formula; space group; system; functional; remark; result; experiment
InGa2Sb3; #186; -; SevenNet-l3i5+D3(BJ) (machine-learned potential); -; "C44 12.05 GPa; Hill-averaged Poisson ratio 0.333; hardness (Vickers, empirical estimate) 2.155 GPa; longitudinal sound speed in the polycrystalline material 3.187 km s⁻¹; polycrystalline shear wave velocity 1.595 km s⁻¹; Debye characteristic temperature from elastic data 170.4 K"; -
SnSiO4; #4; biaxially strained by -0.8% in the (100) plane; DFT (PBE); -; "elastic strain energy 0.475 meV atom⁻¹; direction-averaged in-plane stress σ_ip (positive for tension) -0.292 GPa"; -
K2HfF6; #15; -; HSE06@PBE; -; calculated direct gap E_g,dir 9.212 eV; -
omega-phase Ti; -; biaxially strained by -0.8% in the (11-20) plane; EAM (force field); -; volume 17 Å^3/atom; unstrained Ti (P63/mmc): volume = 17.66 Å³/atom (diffraction)
GaTaC2; #186; -; DFT (PBEsol); -; conduction-band effective mass 0.41 m₀; -
MgZnO2; #156; P3m1 configuration, 17% heteroatomic pairs; rigid-ion Morse (force field); -; volume 12 Å^3/atom; -
NiCoSi4; P4/mmm; -; DFT (PBEsol); -; "crystal density 5.032 g/cc; average nearest-neighbour interatomic distance 2.301 Å; length of lattice vector a 3.766 Å; unit-cell edge length c 5.350 Å; average distance from the Ni site to its 8 nearest neighbors 2.323 Å"; -
RuCo5; #12; biaxially strained by -1% in the (100) plane; PET-OMat-S (machine-learned potential); -; volume 11 Å^3/atom; -
Sr2FeOsO6; P4/mmm; P4/mmm order with 33% unlike pairs; DFT (PBE); doubtful; "density of states within about 0.4 eV of the Fermi energy 0.435 states/eV per atom; maximum spin magnetic moment on a single atom 3.366 μB"; -
Sn2GeSi; #156; pressurized to 4.5 GPa; GFN1-xTB (tight binding); -; volume 26 Å^3/atom; -
CsPbBr2Cl; P4/mmm; -0.8% biaxial strain in the (100) plane; DFT (r2SCAN); -; volume 40 Å^3/atom; -
TaMoC2; R-3m; -; DFT-LDA; -; ΔH_f -0.3 eV per atom; -
YbSi; Cmcm; +0.8% uniaxial strain along [100]; WC; doubtful: the average over energy may be far from the value at the Fermi level itself, and can even change the other way; density of states within about 0.2 eV of the Fermi energy 2.892 states/eV per atom; -
NbAs; I41md; -; LAK; -; "VRH shear modulus G 79.93 GPa; VRH Young's modulus 204.8 GPa; C11 268.9 GPa; C12 122.3 GPa; C13 106.1 GPa; C33 212.2 GPa"; -
NaLiAs2Se4; #8; [010] axis strained uniaxially by -2%; DFT (PBEsol); -; conduction-band effective mass 0.12 m₀; -
Pd2Ni2GeSi3; #6; biaxially strained by -0.75% in the (001) plane; DFT (PBEsol); -; "density of states within about 0.2 eV of the Fermi energy 0.337 states/eV per atom; elastic strain energy 1.247 meV atom⁻¹; direction-averaged in-plane stress σ_ip (positive for tension) -1.743 GPa"; -
Li4SrSe2I2; P4/mmm; -; PET-OMAD-S (machine-learned potential); -; "VRH shear modulus G 11.61 GPa; VRH Young's modulus 30.06 GPa; C11 43.45 GPa; C12 19.44 GPa; C13 13.67 GPa; C33 40.29 GPa"; -
Sr3Hf2RuO9; #123; constrained to the Sr3Ti2RuO9 lattice; DFT (PBEsol); -; magnetic moment per atom 0.0 μB per atom; -
H4MgO2BrCl; Cm; -; DFT (PBE); -; ΔH_f -1.3 eV per atom; -
open-framework Si (Si24); Cmcm; -0.75% biaxial strain in the (001) plane; SCC-DFTB (tight binding); -; volume 22 Å^3/atom; unstrained Si (Fd-3m): volume = 20.02 Å³/atom (300 K, diffraction)
VPt3; #221; -; r2SCAN+rVV10; -; "density of states within about 0.2 eV of the Fermi energy 0.944 states/eV per atom; spin polarisation near the Fermi level 63.97 %; maximum spin magnetic moment on a single atom 1.675 μB"; VPt3 (phase not stated): ordered moment = 1 μB (for V, 1.7 K, atomically ordered)
tetragonal SrZrO3; #140; -; RPBE; -; volume 15 Å^3/atom; SrZrO3 (Pnma): volume = 13.79 Å³/atom (diffraction)
Cu2AgAl; #225; -; DFT (PBEsol); -; "crystal density 8.038 g/cc; average nearest-neighbour interatomic distance 2.600 Å; length of lattice vector a 6.004 Å; average distance from the Ag site to its 8 nearest neighbors 2.600 Å"; -
MoTe2; P21/m; +3% biaxial strain in the (001) plane; PBE+D3(BJ); -; "length of lattice vector a 6.525 Å; unit-cell edge length b 3.574 Å; unit-cell edge length c 12.92 Å; crystal density 7.758 g/cc; average nearest-neighbour interatomic distance 2.735 Å; d_min(Te–first shell) 2.697 Å"; "MoTe2 (monoclinic 1T', P21/m): a = 6.335, b = 3.471, c = 13.853 Å (powder, 300 K, X-ray pair distribution function refinement, on the paper's own axes); unstrained MoTe2 (β, monoclinic, P21/m): density = 7.67 g/cm³"
TiTaAg2; #123; -; SCAN; -; "density of states within about 0.2 eV of the Fermi energy 0.704 states/eV per atom; Fermi-surface average of v_F 4.998 10⁵ m/s; spin polarisation near the Fermi level 14.22 %; maximum spin magnetic moment on a single atom 0.766 μB"; -
Zn4Se3S; #215; -; hybrid DFT (HSE06); -; calculated E_gap 2.7 eV; -
LaGa3Te4; #97; -; PET-OMat-S (machine-learned potential); -; min. optical phonon freq. at Γ (imag. as negative) -58.34 1/cm; -
Ni2Au2In3Sn3; #156; -; DFT (PBE); -; density of states within about 0.2 eV of the Fermi energy 0.328 states/eV per atom; -
Hf3Zr2N5; #12; [001] axis strained uniaxially by -1.6%; SevenNet-0 (machine-learned potential); -; "elastic strain energy 3.001 meV atom⁻¹; uniaxial tensile stress (negative in compression) -5.067 GPa"; -
CsCl-type CsAu; -; [001] axis strained uniaxially by -1.2%; HSE06@PBE; -; calculated direct gap E_g,dir 1.946 eV; -
Mn3AlC; #221; [110] axis strained uniaxially by -2.4%; DFT (PBE); -; "crystal density 6.236 g/cc; average nearest-neighbour interatomic distance 2.038 Å; d_min(Al–first shell) 2.623 Å; longest Al–X distance (X = first-shell neighbor) 2.715 Å; mean ε_trans 0.672 %"; -
Pb3SnS2Te2; #123; -; DFT (r2SCAN); -; ΔH_f -0.4 eV per atom; -